Simulation summary

We ran PET-OMAD-S (machine-learned potential) on the (100) surface of ZnSb2O6 in P42/mnm (4.7 Å film) and found that its surface energy σ is 1.12 J m-2.
When the monoclinic TiZrN₂(100) surface in #12 (6.7 Å film) is calculated with GGA-PBE, the theoretical VBM–CBM gap is 0.00 eV.
We ran r²SCAN on a Hf atom occupying a Bi lattice site in rhombohedral AlBiO₃ in #161 (25% Hf) and found that its unit-cell edge length a is 5.309 Å, its c-axis length is 13.37 Å, its average bond length at the dopant site (6 nearest neighbors) is 2.132 Å and its atomic volume change ΔΩ/Ω0 is -1.938 %.
When the orthorhombic PdSeS(100) surface in #29 (8.7 Å film) is calculated with HSE, the ionization potential is 4.99 eV.
We ran HSE on the trigonal Ge₃Si(112̄0) surface in #156 (7.9 Å film, hydrogen-capped) and found that its electron affinity (EA) is 3.01 eV.
When orthorhombic Zn₂Cd₂TeSe₃ in #42 is calculated with PBE+D3, the directionally averaged hole effective mass (harmonic mean) is 0.154 mₑ.
We ran GGA-PBE on rhombohedral Sn₂ZnMgO₆ in #146 and found that its formation energy per atom is -1.80 eV/atom.
When Al4As3P in P-43m is calculated with PBEsol+D3(BJ), the optical birefringence (extraordinary minus ordinary) is 0.000.
When a thin film exposing the (100) face of InSb (about 14 Å thick, with P for the outermost Sb) is calculated with PBE+D3(BJ), the electronic density of states near the Fermi level (within about 0.2 eV) is 0.496 states/eV per atom.
We ran GGA-PBEsol on the tetragonal Ag₃Mg(100) surface in #139 (4.1 Å film) and found that its E_vac − EF is 4.19 eV.
When the (010) surface of Sc3In2N5 in Immm (6.8 Å film) is calculated with GGA-PBEsol, the ionization potential is 4.05 eV.
When a nanosheet of CdCl2-type CoCl₂ (3 layers) is calculated with HSE, the theoretical VBM–CBM gap is 3.62 eV. As measured, CoCl2 (R-3m) has a band gap of 3.9 eV (film, 1 layer, scanning tunnelling spectroscopy at low temperature).